DFT results

Within DFT-HSE06, orthorhombic inverse perovskite Sr$_{3}$SiO (+1.2% equibiaxial strain in (001)) is found to have a theoretical smallest direct gap of 0.863 eV. Experiment gives Sr3SiO (Pnma) an optical gap of 0.84 eV (from a Tauc plot for a direct gap, at room temperature, by diffuse reflectance, on a pressed powder).
Within DFT-PBEsol, tetragonal Al5 Mn4 Ni1 in P4/mmm (+1% equibiaxial strain in (100)) is found to have a density of states within about 0.2 eV of the Fermi level of 0.505 states/eV per atom, a spin polarisation near the Fermi level of -33.12 %, a largest spin moment on one atom of 2.263 μB, an energy relative to the unstrained cell of 2.013 meV/atom and a mean in-plane stress, positive in tension of 2.587 GPa.
cubic Ge1 Mg2 O4 in Fd$\bar{3}$m (in the Mg$_{2}$SiO$_{4}$ lattice) was studied in DFT-PBEsol, where its mean distance to the nearest neighbour equals 1.833 Å and its mean distance from the Ge site to its 4 nearest neighbours equals 1.761 Å.
trigonal Se4 Ta1 Te2 Ti2 in P3m1 was studied in r²SCAN+D3(BJ) (remark: doubtful: the average over energy may be far from the value at the Fermi level itself, and can even change the other way), where its density of states within about 0.2 eV of the Fermi level equals 0.687 states/eV per atom.
Pt5Se6Te4 in P-3m1 was studied in rVV10, where its lowest optical phonon at the zone centre (negative if imaginary) equals 20.17 cm⁻¹.
Within DFT-HSE06, orthorhombic Ni2 O3 Sr1 in Cmmm (remark: doubtful) is found to have a theoretical smallest direct gap of 2.460 eV.
Within BEEF-vdW, triclinic C$_{10}$H$_{16}$N$_{2}$O$_{2}$ in P$\bar{1}$ (under 1 GPa) (remark: doubtful) is found to have a hole mass (harmonic mean over directions) of 7.685 m_e.
orthorhombic Ge1 La2 Lu2 O1 Si1 in Cmmm was studied in BEEF-vdW, where its density of states within about 0.4 eV of the Fermi level equals 0.755 states/eV per atom.